Simulation summary

Task: estimate the SOGGA result for ordered Sc0.25In0.25Al0.5N (space group R-3m, rhombohedral) (P = 7.5 GPa).
Answer: calculated band gap 1.4 eV

Task: estimate the DFT (PBEsol) result for the zinc tungsten oxide ZnWO4 (space group P2/c, monoclinic) ([010] axis strained by +2%, remaining dimensions unchanged).
Answer: calculated band gap 2.8 eV

Q: What does evGW@r2SCAN give for RbAuICl (space group R3m, rhombohedral)?
A: The calculated band gap is 6.8 eV.

Task: estimate the HSE12s+SOC result for the Ba-Ir-Cu compound BaIr2Cu (space group R3m, rhombohedral) ((0001) biaxial strain, ε = -2.4%).
Answer: calculated band gap 0.0 eV

Task: estimate the DFT-LDA result for GeS2 (space group P63mc, hexagonal).
Answer: calculated band gap 0.2 eV
As measured, GeS2 (phase not stated) has a band gap of 3.4 eV.

Q: What does HSE06 hybrid DFT give for Li2PbGeSe2S2 (space group Fmm2, orthorhombic)?
A: The calculated band gap is 2.7 eV.

Task: estimate the WC result for the cesium yttrium tin chloride CsYSnCl6 (space group P312, trigonal).
Answer: calculated band gap 3.9 eV

Task: estimate the HSE06 hybrid DFT result for In2GaF5 (space group I4mm) (+1% uniaxial strain along [110]).
Answer: calculated band gap 3.4 eV

Task: estimate the DFT (PBEsol) result for the potassium platinum phosphide K2PtP2 (space group Cmcm, orthorhombic).
Answer: calculated band gap 0.5 eV

Q: What does WC give for TiRh3 (space group Pm-3m) (-1.5% uniaxial strain along [001])?
A: The calculated band gap is 0.0 eV.
In experiments on unstrained TiRh3 (Pm-3m), the band gap is 0 eV (a metal, no gap).

Q: What does HSE06 hybrid DFT give for the potassium lithium mercury sulfide KLiHgS2 (space group I-4m2, tetragonal)?
A: The calculated band gap is 2.0 eV.

Q: What does r2SCAN+rVV10+SOC give for PbSnSSe (space group P2/m) (+1.6% biaxial strain in the (010) plane, other dimensions held)?
A: The calculated band gap is 0.0 eV.

Q: What does r2SCAN meta-GGA give for Cu2GeS3 (space group P31m) (on the lattice of Cu2GeSe3)?
A: The calculated band gap is 0.0 eV.
In experiments on unstrained Cu2GeS3 (Cc), the band gap is 1.59 eV (exciton photoluminescence).

Q: What does HSEsol give for TiZrSb (space group I4/mmm)?
A: The calculated band gap is 0.0 eV.

Q: What does HSE06 hybrid DFT give for Sr2Ca4P3At3 (space group C2/m, monoclinic)?
A: The calculated band gap is 2.5 eV.

Q: What does HSE06 hybrid DFT give for CsRbTeF4Br2 (space group I-4m2)?
A: The calculated band gap is 3.3 eV.